DFT results

Formula	Space group	Case	Theory	Remark	Cell volume per atom [A^3/atom]	observed
Zn2LaPtGa	#107	-	r2SCAN	-	20	-
InGaSSe2	#9	-	HSE06	-	27	-
Ge7C	#38	(001) biaxial strain, ε = -0.8%	HSE12	-	20	-
SnHfSiGeO7	#1	-	MACE-MPA-0 (machine-learned potential)	-	14	-
ordered Sn0.1Ge0.3Si0.6	#44	(100) biaxial strain, ε = +3%	LDA	-	22	-
LaNiGe3	#42	-	MACE-MPA-0 (machine-learned potential)	-	19	-
ordered GaP0.6Sb0.4	#119	-	PBEsol	-	23	-
Sr2CdO3	#164	-	PBEsol	-	15	-
SrMoAsO6	#149	-	PET-OMat-S (machine-learned potential)	-	14	-
HfZr2Ru3	#123	-4.5% uniaxial strain parallel to [001]	AM05	-	16	-
ScAgCuZn	F-43m	-	LDA	-	15	-
ScTi3	#63	-	PET-OMat-S (machine-learned potential)	-	19	-
ordered Mg0.75Zn0.25O	#187	at 3 GPa	r2SCAN	-	11	-
Pd9Cd2In	#164	-	PET-MAD-S 1.6 (machine-learned potential)	-	16	-
KTe	#55	-	PET-MAD-S 1.6 (machine-learned potential)	-	36	KTe (P63/mmc): volume = 42.70 Å³/atom (diffraction)
CuIrSiS4	#74	-	r²SCAN+D3(BJ)	-	16	-
FeCr2S4	#12	-	PET-OMat-S (machine-learned potential)	-	14	FeCr2S4 (Fd-3m): volume = 17.85 Å³/atom (diffraction)
Hf2Al	I4/mcm	-	LDA	-	19	-
V2Ni	#69	(010) biaxial strain, ε = +1%	MEAM (force field)	doubtful: it relaxed to a cell whose proportions differ from the given one's by over 8%	13	-
RuCuBi2O6	#146	-	HSEsol	not the ground state; doubtful	13	-
Si3C	#31	-	MS-B86bl	-	15	-
YCuSe2	R-3m	-	optPBE-vdW	-	30	-
Ca6MgCd3In2	#107	-	r2SCAN	-	28	-
Sc6PdAuIn4	#139	-	SG4	-	21	-
Ga2AlP2Sb	#44	-	r2SCAN	-	23	-
Sc2Ru3Ga	#65	-	r2SCAN	-	15	-
hcp Cd	#194	-	LDA	doubtful: it relaxed to a cell whose proportions differ from the given one's by over 8%	20	volume = 21.59 Å³/atom (diffraction)
Ca2MgPAs	#36	-	r2SCAN	-	25	-
Mo2Ru3Ir2Rh	#38	-	r2SCAN	-	14	-
MgSiF6	#225	-	r2SCAN	-	12	-
In2Te3	#11	-	PBEsol	-	32	In2Te3 (F-43m): volume = 35.18 Å³/atom (diffraction)
NbAsS	#71	-	HSE06	-	17	-